Task: estimate the LDA result for NbSiC2 (space group #186).
Answer: density of states within about 0.4 eV of the Fermi level 0.400 states/eV per atom

Task: estimate the PBE+D3(BJ) result for the (110) face of zinc-blende GaAs (space group #216) (18.3 Å thick) (remark: doubtful: it includes the strain energy of another functional's geometry).
Answer: surface energy 0.81 J/m²
As measured, it has a surface energy of 0.86 J/m² (zinc-blende, (110) face).

Q: What does PBEsol give for rutile MgF2?
A: The calculated band gap is 6.92 eV.
When it is measured, the band gap is 12.4 eV (reflectance).

Q: What does HSE06@PBE give for a two-dimensional (2D) nanosheet of PbBrI (space group #156) (1 ML) (remark: doubtful)?
A: The ionization energy is 7.06 eV.

Task: estimate the HSE03 result for the (110) surface of Pb2SSe (space group P4/mmm) (11.9 Å film).
Answer: calculated band gap 1.30 eV
Experimentally, bulk PbS0.5Se0.5 (alloy, Fm-3m) has a band gap of 0.33 eV (300 K).

Task: estimate the PBE result for the (001) surface of HfZr2N3 (space group I4/mmm) (6.8 Å film).
Answer: work function 2.07 eV

Q: What does PBEsol+D3 give for the (001) surface of SnGeO4 (space group I41/a) (5.5 Å film)?
A: The calculated band gap is 1.15 eV.

Task: estimate the r2SCAN+D4 result for the (10-10) surface of ZnAl2 (space group P-3m1) (7.3 Å film) (remark: doubtful: it includes the strain energy of another functional's geometry).
Answer: surface energy 1.09 J/m²

Task: estimate the PBEsol result for CuRh2S4 (space group I41/amd).
Answer: lattice constant a 6.870 Å and lattice constant c 9.729 Å

Task: estimate the LDA result for ordered Al0.5Ga0.5As0.5Sb0.5 (space group #6).
Answer: volume 25.1 Å³ per atom

Task: estimate the PBEsol result for the (010) face of PdNiSi2 (space group #26) (5.8 Å thick).
Answer: work function 4.35 eV

Task: estimate the RPBE result for TaNb5N6 (space group #189) (remark: doubtful: it includes the strain energy of another functional's geometry).
Answer: formation energy -1.19 eV per atom

Task: estimate the PBEsol result for the (001) face of CoNi2Si6 (space group #71) (17.0 Å thick).
Answer: surface energy 1.57 J/m²

Task: estimate the LDA result for Sc3CoC4 (space group #71).
Answer: density of states within about 0.2 eV of the Fermi level 0.388 states/eV per atom

Task: estimate the PBE+D3(BJ) result for Cl substituting for Te (site 2 of 3) in Sb2TeSe (space group P3m1) (1 in 9) (remark: doubtful).
Answer: substitution energy -0.13 eV

Task: estimate the EAM (force field) result for the (100) face of Fe4Co (space group #12) (3.5 Å thick).
Answer: surface energy 1.65 J/m²